[HSE06+D3] Sc₅Pb₃ (space group P6₃/mcm, no. 193): cell length a = 8.350 Å, cell length c = 6.030 Å; vs experiment: a = 8.467, c = 6.158 Å (diffraction)
[r2SCANh] rocksalt SrO (space group Fm3̄m, no. 225): aggregate shear modulus = 60.9 GPa, orientation-averaged Young's modulus = 151 GPa, Poisson coefficient ν in the isotropic approximation = 0.238, second-order elastic constant C11 = 187 GPa, second-order elastic constant C12 = 50.2 GPa, second-order elastic constant C13 = 50.2 GPa; vs experiment: shear modulus 59 GPa (cubic, 293 K, polycrystal average from single-crystal data), Young's modulus 143 GPa (cubic, polycrystal, 293 K, isotropic average from single-crystal data), Poisson's ratio 0.212 (rock salt, single crystal, 300 K, Hill average from single-crystal constants, ultrasonic pulse), C11 160.1 GPa (rock salt, single crystal), C12 42 GPa (single crystal, 200 K)
[DFT (PBE)] K₂SO₄ (space group Pnma, no. 62): highest Γ phonon frequency (with NAC) = 1139 cm⁻¹
[DFT (PBE)] zircon-type TbVO₄: incompressibility = 127 GPa; vs experiment: bulk modulus 122 GPa (zircon, powder, 300 K, high-pressure synchrotron XRD)
[PBE+D3] rutile-type MnF₂ (remark: D3 may have made this false): incompressibility = 90 GPa; vs experiment: bulk modulus 87.99 GPa (rutile, 298 K, adiabatic, Hill average from single-crystal elastic constants, resonance)
[RPBE] half-Heusler TiNiSb: cell length a = 6.000 Å; vs experiment: a = 5.872 Å (diffraction)
[B3LYP] α-NbO₂: second-order elastic constant C33 = 380 GPa, second-order elastic constant C44 = 96.5 GPa, second-order elastic constant C66 = 63.9 GPa; vs experiment: C33 388 GPa (single crystal, 293 K), C44 94 GPa (low-temperature phase (distorted rutile), single crystal, low temperature), C66 57 GPa (low-temperature phase (distorted rutile), at low temperature)
[B3LYP] Na₂ZnGe₂S₆ (space group Cc, no. 9) (remark: it relaxed far from the starting structure): computed E_g^dir = 3.54 eV; vs experiment: band gap 3.25 eV
[BLYP] cubic GaSb: longitudinal sound speed c_l = 3.78 km s⁻¹, transverse sound speed c_T = 2.31 km s⁻¹, T_Debye = 238 K; vs experiment: longitudinal speed of sound 4.26 km/s (298 K), transverse speed of sound 2.52 km/s, Debye temperature 265 K (bulk value)
[DFT (r2SCAN)] Zr₂Ga (space group I4/mcm, no. 140): volume = 20.3 Å³/atom; vs experiment: volume 20.39 Å³/atom (diffraction)
[HSEsol] Pb4(BO3)2(SO4) (space group P21/c): computed E_g^dir = 4.29 eV; vs experiment: band gap 4.03 eV (monoclinic)
[RPBE] B20 CoSi (space group P2₁3, no. 198): magnetic moment per atom = 0.00 μ_B/atom